{"formula": "dilithium sulfide", "sg": "Pnma", "xc": "PBEsol+D3", "cell volume per atom [Å³ per atom]": 13.7, "lab value": "Li2S (Fm-3m): volume = 15.62 Å³/atom (diffraction)"}
{"formula": "CuNiSn", "sg": "P-62m", "xc": "MACE-MPA-0 (machine-learned potential)", "Voigt–Reuss–Hill shear modulus [GPa]": 17.03, "aggregate Young's modulus Y (VRH) [GPa]": 48.68, "C11 [GPa]": 158.4, "C12 [GPa]": 135.9, "C13 [GPa]": 84.79, "C33 [GPa]": 131.9}